Computed values

Experiment gives BaO (NaCl type, Fm-3m) a smallest direct gap of 3.98 eV (single crystal, 2 K, direct gap at X point).
Task: estimate the mBJ result for barium monoxide (BaO) [P6_3/mmc, No. 194] (initial structure: wurtzite).
Answer: calculated minimum direct band gap 4.009 eV

Task: estimate the CAM-B3LYP result for Ba6ZrSe5S3 [Fmm2, No. 42] (remark: doubtful: it includes the strain energy of another functional's geometry).
Answer: enthalpy of mixing ΔH_mix from the Fm-3m end members Ba6ZrS8 and Ba6ZrSe8 8.611 meV atom⁻¹

Experiment gives PtCu3 (Pm-3m) a formation enthalpy of -43.19 kJ/mol (powder, direct synthesis calorimetry).
Q: What does DFT-LDA give for PtCu3 [C2/m] (remark: doubtful: it includes the strain energy of another functional's geometry)?
A: The enthalpy of formation is -0.08 eV per atom.

Task: estimate the HISS result for Hf3ON [R3m, No. 160] (using the Hf3CN cell parameters).
Answer: average DOS within approximately ±0.2 eV of the Fermi level 0.279 states/eV per atom